| Crystal | Space group | Case | Method | Remark | Result | experimental value |
|---|---|---|---|---|---|---|
| BaIn2Te4 | Cccm | (021)-oriented surface | r2SCAN+rVV10 | may be polar | surface energy per unit area 0.46 J/m² | - |
| ZrMn6Ge6 | P6/mmm | - | r²SCAN | - | theoretical density 7.74 g/cm^3; ΔE vs. competing phases 4 meV per atom; cohesive energy of the solid 4.00 eV per atom; N(E_F) 0.27 per eV per atom | - |
| CaSc2Te4 | C2/m | - | HSE | - | theoretical direct band gap 1.48 eV; theoretical band gap including spin-orbit coupling 1.00 eV | - |
| CdBe4Te5 | I-4 | (132)-oriented surface | r2SCAN+rVV10 | - | ionisation potential from a semi-local functional 5.47 eV; electron affinity at the semilocal level 3.00 eV | - |
| Ca2SnO4 | Pbam | - | r2SCANh | - | theoretical energy band gap 4.42 eV | band gap 5.05 eV |
| LiTiO2 | I41/amd | - | r²SCAN | - | volume per atom 8.6 Å^3/atom | - |
| BeSiAsP | Cc | point defect Ge(P) | r2SCAN, against HSE06's band edges | - | acceptor ionization energy ΔE_A from the valence band edge 0.61 eV; ionization energy of the deepest defect level, measured from the nearer band edge 0.61 eV | - |
| SnO | Cmce | - | rev-vdW-DF2 | - | volume per atom 18.1 Å^3/atom | SnO (P4/nmm): volume 18.13 Å³/atom (296 K, diffraction) |
| ZnInAlS4 | I-4 | - | r2SCAN+rVV10 | - | theoretical density 3.57 g/cm^3; ΔE vs. competing phases 22 meV per atom; cohesive energy of the solid 3.92 eV per atom | - |
| langasite-type La3Ga5HfO14 | - | - | r²SCAN | - | r2SCAN electronic dielectric constant 3.83 | - |
| raspite (PbWO4) | P21/c | neutral point defect V(W), W-rich | r²SCAN | - | formation enthalpy 12.64 eV | - |
| trigonal GeSb4Te7 | - | (0001)-oriented surface | r2SCAN+rVV10 | - | surface energy per unit area 0.16 J/m² | - |